Calculated properties

We ran band alignment in G0W0 (on r2SCAN's bands) on the (100) facet of defect chalcopyrite mercury gallium telluride (against: TiO2) and found that its hole barrier height Φ<sub>h</sub> from rutile-phase TiO<sub>2</sub> (G0W0) is -1.79 eV and its G₀W₀ limiting barrier height for carriers from rutile TiO<sub>2</sub> is -1.79 eV. We ran VASP (PBEsol) with Borisov's relation on Cu with 0.072% Mg, 200 nm grains and Σ5(310) boundaries and found that its solute remaining in the grains is 0.016 at%, its E<sub>seg</sub> is -0.882 eV and its common logarithm of the failure time t<sub>f</sub> in hours is 2.74. When Sc<sub>2</sub>SrSe<sub>4</sub> in Pnma, orthorhombic is calculated with r2SCAN+rVV10, the net magnetization is 0.00 μ_B/atom. We ran VASP (PBEsol) on 10^15.8 cm⁻³ Li-doped ZnTe from growth at 700 °C and anion share 0.3 and found that its log₁₀(p/cm⁻³) is 17.65, its log10 dopant solubility [cm^-3] is 20.42 and its chemical potential excess over saturation is -1.04 eV. When MgCa<sub>2</sub>Sb<sub>2</sub> in Pnma, orthorhombic is calculated with r2SCAN+rVV10, the calculated band gap is 0.63 eV. We ran DFT-r2SCAN on Zn2GeO4 in Imma and found that its enthalpy of formation is -1.73 eV atom⁻¹. When ZrTh<sub>2</sub>CsAs<sub>4</sub> in R-3m, rhombohedral is calculated with DFT-r2SCAN, the mass density is 7.01 g/cm³, the E<sub>coh</sub> is 4.98 eV atom⁻¹ and the N(E<sub>F</sub>) is 0.35 per eV per atom. When 10^18.33 cm⁻³ Mg-doped GaAs from growth at 900 °C and anion share 0.42 is calculated with VASP (PBEsol with hybrid band edges), the log₁₀(p/cm⁻³) is 18.33, the log₁₀(compensating charge density/cm⁻³) is 14.94 and the chemical potential excess over saturation is -0.267 eV. When the (013) facet of AlRu<sub>2</sub>La<sub>2</sub> in Immm, orthorhombic is calculated with DFT-r2SCAN, the surface energy per unit area is 0.99 J/m^2. When Ni<sub>12</sub>RaB<sub>6</sub> in R-3m, rhombohedral is calculated with DFT-r2SCAN, the cell volume per atom is 10.6 Å³ per atom. When the (210) facet of cubic cadmium telluride is calculated with DFT-PBE, the surface energy per unit area is 0.36 J/m^2. When InSc<sub>2</sub>TlS<sub>4</sub> in R-3m, rhombohedral is calculated with r2SCAN+rVV10, the net magnetization is 0.00 μ_B/atom. We ran DFT-PBE on the (001) facet of Co<sub>2</sub>CaGe<sub>2</sub> in I4/mmm, tetragonal (alternate slab termination, spin-restricted) and found that its surface energy per unit area is 1.07 J/m^2. We ran VASP (mBJ) on AlSb (0.95 µm, 1e15 cm⁻³ doping) and found that its voltage at breakdown is 31.7 V, its electron drift velocity under breakdown conditions is 0.550 10⁷ cm/s and its electric field F at α<sub>h</sub> = 10⁴ cm⁻¹ is 0.377 MV/cm. Experimentally, ZnMgO2 (alloy, P63mc) has a band gap of 4.5 eV (film). When ZnMgO<sub>2</sub> in R-3m, rhombohedral is calculated with DFT-HSE06, the calculated E<sub>g</sub> (direct) is 4.86 eV. When UFe2Si2 in I4/mmm is calculated with DFT-r2SCAN, the enthalpy of formation is -0.42 eV atom⁻¹. We ran DFT-r2SCAN on ZnAl2Rh2O7 in P-1 and found that its calculated band gap is 1.72 eV. When Mg<sub>4</sub>Ca<sub>3</sub>Ge<sub>4</sub> in Immm, orthorhombic is calculated with DFT-r2SCAN, the mass density is 3.43 g/cm³, the decomposition energy ΔE<sub>d</sub> (compound minus competing phases) is 19 meV atom⁻¹, the E<sub>coh</sub> is 3.18 eV atom⁻¹ and the N(E<sub>F</sub>) is 0.11 per eV per atom. When LaZrGe in I4/mmm is calculated with r2SCAN+rVV10, the maximum atomic magnetic moment μ<sub>max</sub> is 0.53 Bohr magnetons, the magnetization is 0.24 T, the absolute spin polarisation at the Fermi level is 16 % and the energetic preference for ferromagnetism over the lowest-lying alternative ordering is 14.7 meV per magnetic atom. We ran HSE06+D3 on zinc phosphorus trisulfide in C2/m, monoclinic and found that its enthalpy of formation is -0.53 eV atom⁻¹. We ran DFT-r2SCAN on RaBaCu4O4 in I-4m2 and found that its cell volume per atom is 17.0 Å³ per atom. We ran DFT-HSE06 on lead zinc tungstate in Fm-3m, cubic and found that its calculated band gap is 3.74 eV. When PtLa<sub>3</sub>Ge<sub>2</sub> in Pnma, orthorhombic is calculated with DFT-r2SCAN, the mass density is 7.69 g/cm³ and the E<sub>coh</sub> is 5.25 eV atom⁻¹. We ran DFT-r2SCAN on the (211) facet of Zn<sub>4</sub>P<sub>6</sub>ON<sub>12</sub> in I-43m, cubic and found that its surface energy per unit area is 2.00 J/m^2.